Crystal; Space group; Case; Functional; Remark; Average volume per atom [Å³/atom]; experiment
4H-carborundum; -; -1% biaxial strain in the (0001) plane; PET-OMat-S (machine-learned potential); -; 10; unstrained SiC (R3m): volume 10.35 Å³/atom (diffraction)
CdZn2S3 (cadmium zinc sulfide); P6_3mc, #186; -; Stillinger-Weber (force field); -; 21; -
CaMgCuS3 (calcium magnesium copper sulfide); P-6, #174; -; PBE; -; 21; -
SnZrS2Se2; Cm, #8; -; LDA; -; 23; -
marcasite-type ruthenium diantimonide; -; -; vdW-DF-C09; -; 22; volume 21.05 Å³/atom (diffraction)
HfN; P63/mmc; -1% biaxial strain in the (0001) plane; PET-OMat-S (machine-learned potential); -; 12; unstrained HfN (Fm-3m): volume 11.53 Å³/atom (diffraction)
CrMn5GaGe (chromium manganese gallium germanide); Amm2, #38; -; PBEsol; doubtful; 12; -
1T-tin(IV) selenide; -; -; PET-OMat-S+D3(BJ) (machine-learned potential); -; 26; volume 25.73 Å³/atom (diffraction)
ordered Ge0.5Si0.5O2; Cmmm, #65; +1% uniaxial strain along [100]; PET-OMat-S+D3(BJ) (machine-learned potential); -; 9; -
Co2PtNiSi4 (cobalt platinum nickel silicide); Pm, #6; -1.5% biaxial strain in the (001) plane; GFN1-xTB (tight binding); doubtful: it relaxed to a cell whose proportions differ from the given one's by over 8%; 13; -
ruthenium tetraboride (RuB4); Pnnm, #58; +2.4% uniaxial strain along [100]; PET-OMAD-S (machine-learned potential); -; 8; -
ZrTaC2 (zirconium tantalum carbide); Pmm2, #25; -; PBE; -; 13; -